Computed values

PdMn3Na2O6 in P-1, no. 2 was studied in PBE+U, where its largest on-site spin moment equals 3.670 μB.

Within DFT (PBEsol), spinel Cr2CoO4 in Fd-3m, no. 227 is found to have a largest on-site spin moment of 2.735 μB.

Within DFT (PBE), MnNb2O6 in P42/mnm (on the lattice of MgNb2O6) is found to have a largest on-site spin moment of 4.524 μB.

ilmenite-type MnGeO3 was studied in DFT-LDA, where its largest on-site spin moment equals 4.333 μB. Experimentally, it has an ordered moment of 4.6 μB (for Mn, 4.2 K, time-of-flight neutron powder diffraction).

Within PBE+U, BaSr2CrO5 in I4/mcm is found to have a largest on-site spin moment of 1.930 μB.

MnSiN2 in Pna2_1, no. 33 (spins ferromagnetic) was studied in PBEsol+U, where its largest on-site spin moment equals 4.529 μB.

Within HSE06 hybrid DFT, InMnO3 in P63/mmc (-0.8% biaxial strain in the (0001) plane) (remark: not the ground state) is found to have a largest on-site spin moment of 3.326 μB. In experiments on unstrained InMnO3 (hexagonal manganite, P63cm), the ordered moment is 3.25 μB (for Mn, 1.5 K, neutron powder diffraction).

Within PW91+U, Ta2MnO6 in P4_2/mnm, no. 136 (on the lattice of MgTa2O6) is found to have a largest on-site spin moment of 4.450 μB.

Within r2SCAN meta-GGA, Co2V8O15F5 in Amm2, no. 38 is found to have a largest on-site spin moment of 2.610 μB.

Mn20V3C6 in Fm-3m, no. 225 was studied in DFT (PBE), where its largest on-site spin moment equals 1.050 μB.

Al9Ni3Eu in R32, no. 155 was studied in PBE+U, where its largest on-site spin moment equals 6.680 μB.

Within SCAN, a sheet of Bi2MnTe4 (+3% biaxial strain in its plane) is found to have a largest on-site spin moment of 4.403 μB.

Within HSE06+D3(BJ), YEuN2 in P-6m2, no. 187 (at 5 GPa) is found to have a largest on-site spin moment of 5.879 μB.

Within DFT-LDA, V4GaS8 in F-43m is found to have a largest on-site spin moment of 1.181 μB. In experiments on V4GaS8 (R3m), the ordered moment is 0.3 μB (for V, the larger of two sites' moments, at 1.5 K, by neutron diffraction, on a powder).

Mn2SeTe in P-6m2, no. 187 (-1.6% biaxial strain in the (0001) plane) was studied in rev-vdW-DF2, where its largest on-site spin moment equals 3.896 μB.

NiFeO2 in C2/m, no. 12 (+1% uniaxial strain along [010]) was studied in RPBE, where its largest on-site spin moment equals 3.457 μB, its strain-induced change in total energy equals 0.526 meV/atom and its axial stress under uniaxial loading (tensile positive) equals 1.000 GPa.